protoenstatite (MgSiO3): calculated and measured properties

### Shear modulus
| source | value | notes |
|---|---|---|
| DFT-r2SCAN | 70 GPa | calculated |
| expt. | 63 GPa | protoenstatite, 298 K, isotropic average |

### Density
| source | value | notes |
|---|---|---|
| DFT (LDA) | 3.181 g/cm³ | calculated |
| DFT-r2SCAN | 3.1 g/cm³ | calculated |
| r²SCAN0 | 3.15 g/cm³ | calculated |
| SCAN | 3.14 g/cm³ | calculated |
| DFT-HSE06 | 3.08 g/cm³ | calculated |
| expt. | 3.1 g/cm³ | protoenstatite, theoretical density |
| expt. | 3.101 g/cm³ | protoenstatite, X-ray density |

### Volume
| source | value | notes |
|---|---|---|
| SCAN | 10.62 Å³/atom | calculated |
| rigid-ion Morse (force field) | 11.03 Å³/atom | calculated |
| SevenNet-0 (machine-learned potential) | 11.15 Å³/atom | calculated |
| DFT-r2SCAN | 10.75 Å³/atom | calculated |
| DFT-PBE | 11.13 Å³/atom | calculated |
| MACE-MPA-0 (machine-learned potential) | 11.17 Å³/atom | calculated |
| DFT-HSE06 | 10.81 Å³/atom | calculated |
| r²SCAN0 | 10.57 Å³/atom | calculated |
| PET-OMAD-S+D3(BJ) (machine-learned potential) | 10.6 Å³/atom | calculated |
| DFT (LDA) | 10.48 Å³/atom | calculated |
| expt. | 11.19 Å³/atom | diffraction |

### Bulk modulus
| source | value | notes |
|---|---|---|
| DFT-r2SCAN | 116 GPa | calculated |
| expt. | 112 GPa | protoenstatite |

### Formation energy
| source | value | notes |
|---|---|---|
| MACE-MPA-0 (machine-learned potential) | -2.971 eV/atom | calculated |
| SevenNet-0 (machine-learned potential) | -2.843 eV/atom | calculated |
| DFT-r2SCAN | -3.063 eV/atom | calculated |
| DFT (LDA) | -3.203 eV/atom | calculated |
| r²SCAN0 | -3.124 eV/atom | calculated |
| SCAN | -3.096 eV/atom | calculated |
| DFT-PBE | -2.826 eV/atom | calculated |
| DFT-HSE06 | -2.926 eV/atom | calculated |
| the RPA on formation and cohesion (on r²SCAN's orbitals) | -3.13 eV/atom | calculated |
| expt. | -1544 kJ/mol, or -3.2011 eV/atom | formation enthalpy, Pbcn, 298 K |